monoclinic Cu2SiS3, +1.5% equibiaxial strain in (001) by HSE06 -> theoretical Eg (direct) 2.449 eV [lab value: unstrained Cu2SiS3 (Cc): band gap 2.56 eV (powder)]
Y2HfNbSi2 (P-4m2), on the lattice of Y2TaNbSi2 by r2SCAN -> phonon resistivity ρph perpendicular to c at room temperature 53.66 μΩ-cm, phonon contribution to the c-axis resistivity at room temperature 115.3 μΩ-cm, electron-phonon coupling constant λ 0.374, electron mean free path λ (300 K) 3.915 nm